{"compound": "ordered Mg₀.₂₅Zn₀.₇₅S", "space_group": "R-3, rhombohedral", "method": "DFT (r2SCAN)", "cell volume per atom [Å3/atom]": 19}
{"compound": "CoRhAs(210) surface", "space_group": "Pnma, orthorhombic", "method": "DFT (PBEsol)", "electron work function [eV]": 4.8}
{"compound": "PbPdSe", "space_group": "P2₁3, cubic", "method": "DFT (r2SCAN)", "bulk elastic modulus [GPa]": 85}
{"compound": "Pb₂PoS", "space_group": "R-3m, rhombohedral", "method": "r2SCAN+rVV10", "mass density [g/cc]": 8.81, "decomposition energy ΔE_d (compound minus competing phases) [meV per atom]": 39, "cohesion energy [eV/atom]": 3.40}
{"compound": "PtOF₂", "space_group": "P2₁/c, monoclinic", "method": "r2SCAN+rVV10", "mass density [g/cc]": 9.01, "decomposition energy ΔE_d (compound minus competing phases) [meV per atom]": 22, "cohesion energy [eV/atom]": 3.83}
{"compound": "Rb₂ZnCr₂Se₄", "space_group": "P4₂/nnm, tetragonal", "method": "r2SCAN+rVV10", "elastic shear modulus [GPa]": 13, "E-modulus [GPa]": 32}
{"compound": "monoclinic PbCrO₄", "system": "light: 405, lifetime: 1, gap: G0W0, bands: semilocal", "method": "a photovoltaic cell's simulation (drift-diffusion, with G0W0's gap and AMSET on r2SCAN's bands)", "power conversion efficiency under 405 nm laser illumination [%]": 0.00}
{"compound": "Zr2WN4", "space_group": "P21", "method": "DFT (r2SCAN)", "mass density [g/cc]": 8.18, "cohesion energy [eV/atom]": 6.88}
{"compound": "MgSiO₃", "space_group": "Fddd, orthorhombic", "method": "DFT (r2SCAN)", "electronic contribution to the dielectric constant from r2SCAN": 2.86, "observed": "MgSiO3 (Pbca): electronic permittivity 2.69 (along b, 60 K, polarised infrared reflectance)"}
{"compound": "Rb₂PbSn", "space_group": "C2/c, monoclinic", "method": "hybrid DFT (HSE06)", "theoretical min. direct gap [eV]": 1.23}
{"compound": "Ba₇Cu₃Nb₄O₂₁", "space_group": "R3, rhombohedral", "method": "DFT (r2SCAN)", "remark": "the magnetic order is undecided", "total magnetic moment per atom [μB/atom]": 0.0}
{"compound": "LaMnHfO₅", "space_group": "P1, triclinic", "method": "r2SCAN+U", "total magnetic moment per atom [μB/atom]": 0.0}
{"compound": "NiW₂O₆", "space_group": "C2/m, monoclinic", "method": "r2SCAN+U", "total magnetic moment per atom [μB/atom]": 0.0}
{"compound": "CuGa₂VN₄", "space_group": "Pm, monoclinic", "method": "DFT (r2SCAN)", "remark": "the magnetic order is undecided", "total magnetic moment per atom [μB/atom]": 0.0}
{"compound": "Cd3TeSe2", "space_group": "Fdd2", "method": "hybrid DFT (HSE06)", "theoretical min. direct gap [eV]": 1.44, "theoretical band gap in the presence of spin-orbit coupling [eV]": 1.25}
{"compound": "Bi₂Mg₁₀Te₇", "space_group": "P2₁, monoclinic", "method": "hybrid DFT (HSE06)", "theoretical min. direct gap [eV]": 2.01}
{"compound": "ScVCoB6", "space_group": "P2/m", "method": "DFT (r2SCAN)", "formation energy [eV/atom]": -0.6}
{"compound": "Cs₂MgTe₂(111) surface", "space_group": "P-4m2, tetragonal", "method": "r2SCAN+rVV10", "surface formation energy [J m⁻²]": 0.2}
{"compound": "ordered FrSr₀.₇₅Ca₀.₂₅Bi", "space_group": "P4/nmm, tetragonal", "method": "HSE06 with spin-orbit coupling", "difference between the direct and fundamental band gaps (HSE06+SOC) [eV]": 0.00, "HSE06 band gap reduction due to spin-orbit coupling [eV]": 0.49}
{"compound": "DyMnSi", "space_group": "P4/nmm, tetragonal", "method": "DFT (r2SCAN)", "mass density [g/cc]": 7.11, "decomposition energy ΔE_d (compound minus competing phases) [meV per atom]": -11, "electronic DOS g(E_F) [per eV per atom]": 0.45}
{"compound": "Cu₃PdSbSe₅", "space_group": "P2₁/m, monoclinic", "method": "HSE06+D3", "theoretical E_gap [eV]": 0.8}
{"compound": "Zr2Mn5Sn3", "space_group": "I4/mmm", "method": "DFT (r2SCAN)", "maximum on-site magnetic moment [μ_B]": 3.98, "magnetic polarization J [T]": 0.00, "modulus of the electron spin polarization P(E_F) [%]": 0.00, "energy of the lowest non-ferromagnetic order relative to the ferromagnetic state [meV per magnetic atom]": -91}
{"compound": "Cs₂TlMnCl₆", "space_group": "Fm-3m, cubic", "method": "r2SCAN+rVV10", "remark": "the magnetic order is undecided", "total magnetic moment per atom [μB/atom]": 0.0}
{"compound": "ScWP₂", "space_group": "P1, triclinic", "method": "r2SCAN+rVV10", "mass density [g/cc]": 7.22, "decomposition energy ΔE_d (compound minus competing phases) [meV per atom]": 83, "cohesion energy [eV/atom]": 5.92, "electronic DOS g(E_F) [per eV per atom]": 0.29}
{"compound": "CuWF8", "space_group": "P-1", "method": "r2SCAN+rVV10", "maximum on-site magnetic moment [μ_B]": 0.72, "magnetic polarization J [T]": 0.00, "energy of the lowest non-ferromagnetic order relative to the ferromagnetic state [meV per magnetic atom]": -51}
{"compound": "NiMn₂S₄", "space_group": "Fd-3m, cubic", "method": "DFT (r2SCAN)", "theoretical E_gap [eV]": 0.0}
{"compound": "CaCu₂MnTc₄O₁₂", "space_group": "Immm, orthorhombic", "method": "r2SCAN+U+rVV10", "formation energy [eV/atom]": -1.8}
{"compound": "La₃YO₆", "space_group": "C2/m, monoclinic", "method": "the RPA on the volume (on r2SCAN's orbitals)", "volume in the random-phase approximation [Å3/atom]": 15.86}
{"compound": "Ge₂ReO₆", "space_group": "P-31m, trigonal", "method": "DFT (r2SCAN)", "mass density [g/cc]": 8.00, "decomposition energy ΔE_d (compound minus competing phases) [meV per atom]": 110, "cohesion energy [eV/atom]": 5.24}
{"compound": "TiTaO₄", "space_group": "I4₁md, tetragonal", "method": "LDA+U, by the generalised Bloch theorem", "spin-spiral stabilisation energy relative to the most stable collinear order (generalised Bloch theorem) [meV per magnetic atom]": 0.2}
{"compound": "Mg5CrAs4", "space_group": "P-3m1", "method": "r2SCAN+rVV10", "cell volume per atom [Å3/atom]": 20}
{"compound": "Li₂₂Cu₄O₁₃", "space_group": "C2/m, monoclinic", "method": "DFT (r2SCAN)", "theoretical E_gap [eV]": 2.2}